Simulation summary

Q: What does G0W0@r²SCAN (with r²SCAN's spin-orbit coupling added) give for RbMgPS4 (space group I222)?
A: The minimum vertical band gap from one-shot GW with spin-orbit coupling is 5.21 eV and the calculated minimum direct gap minus fundamental gap from G0W0 with spin-orbit coupling is 0.00 eV.

Task: estimate the DFT (r2SCAN) result for Tl$_{2}$Ba$_{3}$N$_{4}$ (space group Pnna).
Answer: ρ$_{calc}$ 7.58 g cm⁻³, energy relative to competing phases 534 meV per atom and cohesive energy of the solid 3.36 eV atom⁻¹

Q: What does Boltzmann equation in r²SCAN+rVV10 give for SmOBr (space group P4/nmm) (temperature: 300)?
A: The average lattice thermal conductivity at 300 K from the Boltzmann transport equation with r2SCAN is 6.54 W/(m·K), the r2SCAN BTE phonon thermal conductivity κ$_{ph}$ in the direction of poorest heat conduction at 300 K is 1.45 W/(m·K), the κ$_{lat}$ anisotropy (most conductive over least conductive direction) at T = 300 K in r2SCAN with a dispersion correction is 6.3, the mean phonon Γ/ω (r2SCAN+vdW, 300 K) is 1.5 % and the ratio of coherence conductivity κ$_{c}$ to total lattice thermal conductivity κ$_{L}$ at 300 K (BTE with the r2SCAN functional) is 2 %.

Task: estimate the r²SCAN+rVV10 result for Na$_{2}$InSn (space group P-6m2).
Answer: magnetic moment per atom 0.00 μB/atom

Task: estimate the r²SCAN+rVV10 result for Ba$_{3}$BN$_{2}$I$_{3}$ (space group P2$_{1}$/m).
Answer: V/N 35.6 Å³/atom

Q: What does DFT (r2SCAN) give for SrMg$_{2}$Pd$_{2}$ (space group I4/mmm)?
A: The magnetic moment per atom is 0.00 μB/atom.

Task: estimate the r²SCAN+rVV10 result for CsZr$_{2}$(PO$_{4}$)$_{3}$ (space group R-3c).
Answer: formation energy -3.00 eV atom⁻¹

Task: estimate the r²SCAN, Reuss's bound at 300 K result for CaBe2P2 (space group P-3m1).
Answer: r2SCAN-calculated K$_{Reuss}$ at 300 K 81 GPa

Q: What does DFT (r2SCAN) give for LiMgRh$_{3}$Zn (space group P-6)?
A: The magnetic moment per atom is 0.00 μB/atom.

Task: estimate the DFT (r2SCAN) result for CaZr$_{2}$Se$_{4}$ (space group P2/m).
Answer: V/N 24.9 Å³/atom

Q: What does r²SCAN+rVV10 give for AuZrTe5 (space group Cmcm)?
A: The V/N is 32.1 Å³/atom.

Task: estimate the Boltzmann equation in PET-MAD, on a structure that the potential relaxed and DFT didn't result for PdPt3S4 (space group Fmmm) (temperature: 300).
Answer: mean LTC at 300 K (phonon Boltzmann equation, machine-learned force field) 39.75 W/(m·K), largest eigenvalue of the κ$_{l}$ tensor at 300 K (MLIP + BTE) 49.01 W/(m·K), smallest eigenvalue of κ$_{lat}$ (ML potential, phonon BTE, T = 300 K) 34.06 W/(m·K), κ$_{L}$ anisotropy (max/min) at 300 K from the phonon BTE with an ML potential 1.44, mean phonon thermal conductivity κ$_{ph}$ at 300 K for isotopically pure material (Boltzmann transport, machine-learned force field) 41.56 W/(m·K) and MLIP-predicted mean relative line width of the phonon modes at 300 K from the Peierls-Boltzmann equation 0.3 %

Task: estimate the DFT (r2SCAN) result for filled skutterudite YRu$_{4}$P$_{12}$.
Answer: magnetic moment per atom 0.00 μB/atom

Task: estimate the hybrid DFT (HSE06) result for ScMoO$_{4}$ (space group C2/m).
Answer: calculated band gap 1.82 eV

Measurements on BaYCuTe3 (Cmcm) find a volume of 30.44 Å³/atom (diffraction).
Task: estimate the r²SCAN+rVV10 result for BaYCuTe$_{3}$ (space group Cmcm).
Answer: V/N 30.9 Å³/atom

Task: estimate the r²SCAN+rVV10 result for (HF)$_{3}$(NF$_{3}$) (space group R3).
Answer: formation energy -1.19 eV atom⁻¹

Q: What does r²SCAN+rVV10 give for La$_{2}$Ga$_{2}$Br (space group P6$_{3}$/mmc)?
A: The magnetic moment per atom is 0.00 μB/atom.

Q: What does DFT (r2SCAN) give for LiTm$_{2}$PS$_{2}$ (space group R3m)?
A: The V/N is 21.6 Å³/atom.

Task: estimate the DFT (r2SCAN) result for LaAl$_{2}$C$_{2}$ (space group P-3m1).
Answer: formation energy -0.35 eV atom⁻¹

Task: estimate the DFT-PBE result for PaRuGa$_{2}$ (space group Cmcm).
Answer: formation energy -0.52 eV atom⁻¹

Task: estimate the DFT (r2SCAN) result for TlLaSiS$_{4}$ (space group P2$_{1}$).
Answer: formation energy -1.43 eV atom⁻¹

Q: What does r²SCAN, from the Fermi surface give for Ti$_{6}$Si$_{2}$B (space group P-62m)?
A: The average unscreened plasma frequency is 2.99 eV.

Q: What does DFT (r2SCAN) give for CaGe$_{2}$ (space group I4$_{1}$/amd)?
A: The V/N is 22.9 Å³/atom.

Q: What does DFT (r2SCAN) give for NaReN$_{2}$ (space group P6$_{3}$/mmc)?
A: The dω/dP of the highest-frequency Γ-point mode is 3.19 cm⁻¹ per GPa, the mode Grüneisen parameter γ$_{i}$ for the highest zone-centre optical mode is 0.73, the dω/dP of the highest Raman-active mode is 2.96 cm⁻¹ per GPa, the lowest Grüneisen coefficient of Brillouin-zone-centre vibrations with frequencies exceeding 50 cm⁻¹ is 0.68, the bulk modulus B under hydrostatic conditions is 187 GPa and the highest Γ-point phonon frequency without LO–TO splitting is 819 cm^-1.

Task: estimate the PBEsol, from the optical spectrum result for ReIrP (space group F-43m) (wavelength: 450, thickness: 10).
Answer: intraband plasma energy ħω_p 8.22 eV

Q: What does DFT (r2SCAN) give for CaF (space group P4/nmm)?
A: The ρ$_{calc}$ is 2.27 g cm⁻³, the energy relative to competing phases is 42 meV per atom, the cohesive energy of the solid is 4.62 eV atom⁻¹ and the DOS at the Fermi level is 0.27 per eV per atom.

Q: What does DFT (r2SCAN) give for SrNi4Ge4 (space group I4/m)?
A: The ρ$_{calc}$ is 7.03 g cm⁻³, the cohesive energy of the solid is 4.32 eV atom⁻¹ and the DOS at the Fermi level is 0.385 per eV per atom.

Q: What does hybrid DFT (HSE06) give for CsIF$_{6}$ (space group R-3)?
A: The calculated smallest direct band-gap energy E$_{g}$,dir is 5.26 eV.

Q: What does DFT (r2SCAN) give for Mg$_{2}$TiO$_{4}$ (space group R3m)?
A: The electronic part of the relative permittivity (ε$_{el}$) is 3.69, the min. optical phonon freq. (Γ point) is 158 cm^-1 and the wavenumber of the highest vibrational mode at the Brillouin zone center with TO–LO splitting is 822 cm^-1.

Task: estimate the DFT (r2SCAN) result for double perovskite Ba$_{2}$ScNbO$_{6}$.
Answer: largest principal value of the r2SCAN BTE lattice thermal conductivity tensor at 300 K 6.96 W/(m·K), phonon mean free path at 50% cumulative lattice thermal conductivity at 300 K (BTE, r2SCAN) 14.3 nm, lattice contribution to the thermal conductivity at 300 K (directional average, single isotope per element, r2SCAN + BTE) 6.97 W/(m·K) and four-phonon (4ph) share of scattering among the phonons responsible for heat transport at 300 K from the Peierls–Boltzmann equation in r2SCAN 8 %

Q: What does DFT (r2SCAN) give for Ba(SCN)$_{2}$ (space group C2/m)?
A: The calculated smallest direct band-gap energy E$_{g}$,dir is 3.64 eV.

Q: What does DFT (r2SCAN) give for PdHg2 (space group P4/mmm)?
A: The formation energy is -0.18 eV atom⁻¹.